- P1 Si1 [No. 166], nanosheet, 2L: DFT-LDA theoretical min. direct gap 1.923 eV; vs experiment: bulk P1 Si1 (Cmc21): band gap 1.71 eV
- Cd3 Mg2 Te5 [No. 5], (100) face, film 10.2 angstroms in thickness: HSE06 hybrid DFT theoretical min. direct gap 1.942 eV; vs experiment: Cd0.6Mg0.4Te (alloy, F-43m): band gap 2.35 eV (film, 5 K)